Computed values

PET-MAD-S 1.6 (machine-learned potential) gives NiPtGe2 (space group No. 11) an average volume per atom of 14.9 Å^3/atom.
GGA-PBEsol predicts that a neutral Te vacancy (site 2 of 3) in Mo2STe3 (space group P3m1) (24-atom cell, from the pure elements) (remark: doubtful: it includes the strain energy of another functional's geometry) has a defect formation enthalpy ΔH_f of 2.88 eV.
PET-OMat-S (machine-learned potential) predicts that V(S)⁰ in a sheet of Sb2SSeTe (supercell size: 35 atoms, reference: pure elements) has a defect formation enthalpy ΔH_f of 1.02 eV.
GGA-PBE gives a MnNaF4(001) slab (space group No. 14) (5.6-Å-thick slab) a maximum atom-resolved spin moment of 3.590 Bohr magnetons.
WC gives Ti2SiGe (space group No. 12) a DOS within ~0.2 eV of E_F of 0.504 states/eV per atom and an average band velocity magnitude at E_F of 3.558 10⁵ m/s.
MACE-MPA-0 (machine-learned potential) gives V(Zr)⁰ in D019 Ni3Zr (Ni-rich environment, 24 atoms per supercell) a defect formation enthalpy ΔH_f of 2.59 eV.
PET-OMAD-S (machine-learned potential) gives a gallium antimonide(100) slab (space group No. 119) (5.4-Å-thick slab) an E_surf of 0.27 J/m^2.
LDA predicts that barium disilicide (space group No. 191) has an average volume per atom of 23.7 Å^3/atom. Measurements on BaSi2 (P6/mmm) find a volume of 26.87 Å³/atom (diffraction).
GGA-PBE gives a β-gallium oxide(100) slab (space group No. 12) (6.0-Å-thick slab) an ionization energy of 7.02 eV.
LDA predicts that the (001) surface of PbWS4 (space group I41/a) (11.6 Å film) has a calculated minimum direct band gap of 0.845 eV.
GGA-PBEsol gives cuprous chromite (space group No. 12) an a of 4.922 angstrom, a cell length b of 2.955 angstrom and a cell parameter along the c axis of 5.960 angstrom.
r2SCAN+rVV10 gives V(O)⁰ (5-fold site) in TaK3O8 (space group No. 121) (supercell size: 24 atoms, reference: pure elements) (remark: doubtful: it includes the strain energy of another functional's geometry) a defect formation enthalpy ΔH_f of 0.09 eV.